Computed values

| Crystal | Symmetry | Case | observed | Theory | Calculated electronic band gap [eV] |
|---|---|---|---|---|---|
| alpha-gallium oxide | R-3c | (0001) face, 6.8-Å-thick slab | bulk Ga2O3 (α, corundum, R-3c): band gap 5.1 eV | HSE06@PBE | 4.53 |
| sodium telluride | I4/mmm | - | - | HSEsol | 2.69 |
| CdTe3Zn2 | I-4m2 | - | - | r2SCAN | 1.47 |
| ReS2TaTe2 | Imm2 | (110) face, 10.2-Å-thick slab | - | r2SCAN | 0.00 |
| CoZn | P-6m2 | (11-20) face, 5.1-Å-thick slab | - | PBEsol | 0.00 |
| CdMg4Te5 | Cm | - | - | LDA | 1.52 |
| ordered In0.5Ga0.5N | C2/m | - | In0.5Ga0.5N (alloy, wurtzite, P63mc): band gap 1.75 eV (film, 295 K, optical absorption) | PBE0@PBE | 2.07 |
| silicon-I | - | - | band gap 1.1 eV (bulk) | LDA | 0.52 |